Relaxed structures from a DFT study of GaSb (F-43m) with C on 3.12% of the Sb sites (5.5×10²⁰ cm⁻³); periodic array of neutral dopants, at the undoped r2SCAN+rVV10 lattice

They can include metastable forms, forms that only their symmetry keeps from distorting, and reference structures, such as a clean host or a free molecule. Many lattices were held, and may come from another functional.

A doped cell (1 C, 32 Ga and 31 Sb atoms), relaxed in r2SCAN on the undoped crystal's lattice:
64
Lattice="12.2093 0 0 0 12.2093 0 0 0 12.2093" pbc="T T T"
Ga 3.056 3.029 0.001
Ga 0.004 6.124 0.003
Ga 9.183 9.155 0
Ga 6.084 12.206 0.001
Sb 1.511 1.427 1.43
Sb 1.548 7.729 1.429
Sb 4.481 10.663 1.43
Sb 10.783 10.7 1.43
Sb 7.635 1.514 1.519
Sb 4.574 4.579 1.519
Sb 10.695 4.574 1.52
Sb 7.633 7.637 1.519
Ga 0.018 3.005 3.009
Ga 3.04 6.148 3.008
Ga 0.002 9.155 3.031
Ga 6.062 9.17 3.007
Ga 3.054 12.207 3.033
Ga 9.206 12.193 3.011
Ga 6.108 3.049 3.051
Ga 9.162 6.103 3.052
Sb 4.575 1.516 4.58
Sb 10.695 1.516 4.58
Sb 1.53 4.576 4.581
Sb 7.634 4.576 4.58
Sb 4.574 7.637 4.578
Sb 10.694 7.636 4.582
Sb 1.528 10.68 4.581
Sb 7.634 10.681 4.581
Ga 9.161 3.048 6.108
Ga 6.108 6.104 6.107
Ga 3.057 9.155 6.129
Ga 0.002 12.206 6.13
Ga 3.043 3.004 6.152
Ga 0.017 6.147 6.152
Ga 9.205 9.168 6.152
Ga 6.063 12.193 6.152
Sb 7.633 1.515 7.641
Sb 4.575 4.575 7.64
Sb 10.695 4.576 7.641
Sb 7.635 7.637 7.642
Sb 1.548 1.425 7.73
Sb 1.511 7.727 7.73
Sb 4.483 10.701 7.732
Sb 10.787 10.658 7.732
Ga 0.002 3.024 9.159
Ga 6.064 3.005 9.172
Ga 3.055 6.124 9.158
Ga 9.206 6.146 9.172
Ga 6.085 9.156 9.16
Ga 9.187 12.207 9.156
Ga 0.332 9.478 9.488
Ga 2.73 11.882 9.486
Sb 4.484 1.427 10.666
Sb 10.783 1.425 10.706
Sb 1.528 4.575 10.684
Sb 7.633 4.577 10.684
Sb 4.481 7.728 10.702
Sb 10.785 7.725 10.666
C 1.528 10.684 10.686
Sb 7.636 10.682 10.684
Ga 2.728 9.485 11.882
Ga 0.329 11.882 11.887
Ga 9.203 3.006 12.197
Ga 6.062 6.15 12.195
